TiNi₂SiO₆ (P2₁/c) / PET-OMat, harmonic, on a structure that the potential relaxed and DFT didn't / lowest Γ-point optical phonon frequency from a machine-learned potential (negative if imaginary): 95 cm-1 / highest zone-centre mode wavenumber from an ML force field neglecting LO/TO splitting: 1021 cm-1 / lowest phonon frequency at cell-doubling wavevectors from a machine-learning potential (negative if imaginary): 64 cm-1 / largest imaginary phonon frequency from a machine-learning potential (given as negative, 0 if none): 0 cm-1 / highest phonon wavenumber calculated with a machine-learning force field: 1029 cm-1 / average phonon frequency from a machine-learning interatomic potential: 404 cm-1
Co₂NdBa (R3m) / r²SCAN (remark: 4f moments left out) / largest atomic magnetic moment: 1.65 Bohr magnetons / μ0M: 0.00 T / absolute spin polarisation at the Fermi level: 0.00 % / magnetic energy difference ΔE = E_other − EFM (lowest-energy other order): -41 meV per magnetic atom
CaMgBe4P4 (P-3m1) / r²SCAN / bulk modulus: 89 GPa
Mo₃Ni₂Li₂O₁₂ (C2/c) / a test of r2SCAN+U's magnetic order (no splitting calculated) (remark: not an altermagnet) / average altermagnetic spin splitting (HSE06): 0.000 eV
Fe3ScO6 (R-3) / HSE / net spin moment: 0.0 Bohr magnetons per atom
ScSi (P-62m) / r²SCAN / mean atomic volume: 20 Å3/atom
GaIn₂Te₄Br (C2) / r2SCAN+rVV10 / mean atomic volume: 35 Å3/atom
Al₂Te₃ (aluminum telluride) (Cc), spin-paired calculation / r2SCAN+rVV10 / calculated Eg (direct): 1.89 eV; vs observed: Al2Te3 (hexagonal, P63mc): band gap = 2.3 eV
MgMn2Ga (I4/mmm) / r²SCAN / largest atomic magnetic moment: 3.84 Bohr magnetons / μ0M: 0.00 T / absolute spin polarisation at the Fermi level: 0.00 % / magnetic energy difference ΔE = E_other − EFM (lowest-energy other order): -13 meV per magnetic atom
AlMn₃C (Pm3̄m) / r²SCAN / mean atomic volume: 12 Å3/atom
In₃La₂Li (Fmmm) / r²SCAN / density: 6.23 g cm⁻³ / energy above the convex hull of competing phases: 14 meV/atom / E_coh: 3.37 eV per atom / DOS at EF: 0.52 per eV per atom
Zn₂CrNb₃C (Fd3̄m) / GGA-PBEsol / density: 8.12 g cm⁻³ / energy above the convex hull of competing phases: 105 meV/atom / DOS at EF: 0.63 per eV per atom
MAB phase manganese aluminum boride, double counting: fixed, bands: r2scan, kelvin: 600 / r2SCAN+DMFT at 600 K with a fixed double counting, paramagnetic / DMFT spectral gap in the paramagnetic state: 0.0 eV / long-time μ_loc (DMFT): 0.45 Bohr magnetons / DMFT local moment μ_loc (instantaneous): 1.87 Bohr magnetons; vs observed: Mn2AlB2 (Cmmm): band gap = 0 eV (metallic, no gap)
CoFeNb₂ (P2) / r²SCAN / enthalpy of formation: -0.1 eV per atom
Ir₃B(022̄1) slab (R3̄c) / r²SCAN / surface energy σ: 2.2 J/m²
VCu₄O₄ (I4̄m2) / r2SCAN+U / enthalpy of formation: -1.0 eV per atom
SnAc₆PbRb₂Te₆ (Fm3̄m) / r2SCAN+rVV10 / shear modulus of elasticity: 25 GPa / Young's modulus (Y): 64 GPa
MnLiC (P4/nmm) / r²SCAN / mean atomic volume: 11 Å3/atom
SnInCuNiCo₂Ti₂ (Pmm2) / GGA-PBEsol / bulk modulus: 165 GPa
Ti5W3In2 (Pmmm) / r²SCAN / largest atomic magnetic moment: 1.03 Bohr magnetons / μ0M: 0.01 T / absolute spin polarisation at the Fermi level: 0.00 % / magnetic energy difference ΔE = E_other − EFM (lowest-energy other order): -31 meV per magnetic atom
AgLi₂SiO₄ (C2/c), double counting: following, kelvin: 600 / r2SCAN+DMFT at 600 K / proportion of states on the magnetic ions at the poorer edge of the DMFT band gap, defined as 0 if the gap is absent or set by a broad band: 37 %
Zn4CoMnGe3Te9 (Cm) / HSE / enthalpy of formation: -0.4 eV per atom
Ti₃CuO₆ (Pmma), spin-paired calculation / r2SCAN+U / density: 4.34 g cm⁻³ / DOS at EF: 0.048 per eV per atom
Si₅P₆H₁₄ (I2₁3) / r²SCAN / ε∞ (r2SCAN): 1.48
Cu₅Si₂S (P1̄) / r²SCAN / mean atomic volume: 14 Å3/atom
Pt₃P₇ (Pc) / r2SCAN+rVV10 / density: 8.24 g cm⁻³ / energy above the convex hull of competing phases: 20 meV/atom / E_coh: 5.02 eV per atom
Co₄ThLaB₄(031) slab (Cmmm), spin-paired calculation / r²SCAN / E_vac − EF: 3.5 eV
TlFeO(CO3) (Pnma) / HSE / mean atomic volume: 13 Å3/atom
Ag₂LiAsO₄ (P4̄2c) / r²SCAN / mean atomic volume: 13 Å3/atom
Ti₂Ge (P6₃/mmc) / r²SCAN / density: 5.96 g cm⁻³ / E_coh: 5.02 eV per atom / DOS at EF: 0.084 per eV per atom
TaSnCu₂Te₅ (C222₁) / r2SCAN+rVV10 / net spin moment: 0.0 Bohr magnetons per atom
W₂Mn₂O₉ (C2/c) / HSE / calculated Eg (direct): 2.86 eV